LAK run on SrB4O7 [Pmn21] finished: V/N = 8.5 Å^3/atom; vs expt.: volume = 8.42 Å³/atom (diffraction)
BEEF-vdW run on zircon-type VDyO4 finished: G (polycrystalline average) = 49.6 GPa, isotropic Young's modulus = 131 GPa, ν (polycrystalline) = 0.324, C11 = 224 GPa, C12 = 41.0 GPa, C13 = 79.2 GPa; vs expt.: C11 = 242 GPa, C12 = 50 GPa (tetragonal I4_1/amd, 298 K, Brillouin scattering)
r2SCAN run on B2 RhGd finished: unit-cell parameter a = 3.456 Å; vs expt.: a = 3.44 Å (CsCl type)
optB88-vdW run on crocoite (CrPbO4) finished: G (polycrystalline average) = 21.6 GPa, isotropic Young's modulus = 56.9 GPa, ν (polycrystalline) = 0.315, C11 = 110 GPa, C12 = 24.1 GPa, C13 = 31.7 GPa
HSE06 with spin-orbit coupling run on WAg2O4 [Pnn2], on the HSE06 structure finished: theoretical E_gap = 3.32 eV; vs expt.: optical gap = 3.22 eV (at an unstated temperature, on a commercial sample)
HSE06+D3 run on inverse spinel In2MgS4 [Imma] finished: enthalpy of formation = -1.02 eV/atom
LDA run on CoF2 [P42/mnm] (remark: in its own antiferromagnetic order) finished: net magnetic moment μ = 0.00 μB/atom
PBE0 run on NaInTe2O6 [Pbca] finished: theoretical E_gap = 5.13 eV
vdW-DF-cx run on tetragonal MoSrO4 (remark: without LO-TO splitting) finished: highest-frequency Γ mode without LO–TO splitting = 879 cm^-1; vs expt.: highest zone-centre phonon = 888 cm⁻¹ (spontaneous Raman)
DD-r2SCANH with spin-orbit coupling run on marcasite-type RuP2 [Pnnm], on the r2SCAN structure finished: theoretical E_gap = 0.88 eV; vs expt.: optical gap = 0.8 eV (single crystal, 298 K, contains 0.85 wt% Sn from flux, optical absorption edge)
B3LYP run on wurtzite AlN finished: theoretical smallest direct band-gap energy E_g,dir = 6.12 eV; vs expt.: band gap = 6.2 eV (2H, direct)
r2SCAN run on Tl2CeP2S7 [P21/c] finished: m_spin(Ce) = 0.98 μ_B
HSE06 run on L12 Pd3La finished: unit-cell parameter a = 4.199 Å; vs expt.: a = 4.233 Å (ordered Cu3Au type)
r2SCAN0 run on spinel ZnFe2O4 [Fd-3m] finished: enthalpy of formation = -1.98 eV/atom; vs expt.: formation enthalpy = -1179 kJ/mol (298 K)
r2SCANh run on Cr2MgO4 [Cmcm] finished: V/N = 9.3 Å^3/atom; vs expt.: Cr2MgO4 (Fd-3m): volume = 10.32 Å³/atom (293 K, diffraction)
HSE06+D3 run on orthorhombic BaBr2 [Pnma] finished: theoretical E_gap = 5.32 eV
r2SCAN run on spinel Cr2HgS4 finished: unit-cell parameter a = 10.297 Å; vs expt.: a = 10.273 Å (spinel, 298 K)
CAM-B3LYP run on Tl3PS4 [Pnma], on the r2SCAN+rVV10 structure finished: theoretical E_gap = 5.24 eV; vs expt.: band gap = 2.0 eV (from S K emission and absorption edges, error 0.2 eV, X-ray emission and absorption)
MS2 run on marcasite-type FeSe2 [Pnnm] finished: longitudinal sound speed = 5.91 km s⁻¹, S-wave velocity V_S = 3.72 km s⁻¹, Debye temperature = 478 K; vs expt.: Debye temperature = 366 K (calorimetric)
G0W0@r2SCAN, plus r2SCAN's shift by spin-orbit coupling run on Li2MoO6Te [P21/c], on the r2SCAN structure finished: theoretical E_gap = 5.18 eV
DD-RSH-CAM with spin-orbit coupling run on InPS4 [I-4], on the r2SCAN structure finished: theoretical E_gap = 4.17 eV; vs expt.: band gap = 3.44 eV
G0W0@HSE06 run on beta-BiKSe2, on the r2SCAN+rVV10 structure finished: theoretical smallest direct band-gap energy E_g,dir = 2.46 eV; vs expt.: BiKSe2 (alloy, Fm-3m): band gap = 0.84 eV (diffuse reflectance)
HSE06 run on barite-type SrSO4 finished: theoretical smallest direct band-gap energy E_g,dir = 8.11 eV
r2SCAN run on chalcopyrite AgGaSe2 [I-42d] (remark: of the electrons alone, at long wavelengths) finished: optical index n = 2.79, birefringence δ = 0.0201; vs expt.: refractive index = 2.57 (chalcopyrite), size of the birefringence = 0.033 (single crystal, negative (ne < no))
AM05 run on rock-salt TaC [Fm-3m] finished: unit-cell parameter a = 4.433 Å; vs expt.: a = 4.453 Å (polycrystal, X-ray diffraction)
optB86b-vdW run on CuAs2O4 [P42/mbc] finished: m_spin(Cu) = 0.62 μ_B
r2SCAN0 run on chalcopyrite AlAgTe2, on the r2SCAN+rVV10 structure finished: theoretical E_gap = 3.06 eV; vs expt.: band gap = 2.35 eV (chalcopyrite)
RPA run on phenacite-type Ge3N4, on the r2SCAN structure finished: crystal cohesive energy = 4.52 eV/atom
AM05 run on AlB2-type ScB2 [P6/mmm] finished: C33 = 387 GPa, C44 = 198 GPa, C66 = 234 GPa
HSE06 run on KOH [P21/c] finished: theoretical E_gap = 5.48 eV
B3LYP run on CsGdHgSe3 [Cmcm] finished: V/N = 34.9 Å^3/atom; vs expt.: volume = 31.44 Å³/atom (153 K, diffraction)
revPBE+D3 run on EuKSiS4 [P21] finished: V/N = 24.1 Å^3/atom; vs expt.: volume = 24.64 Å³/atom (170 K, diffraction)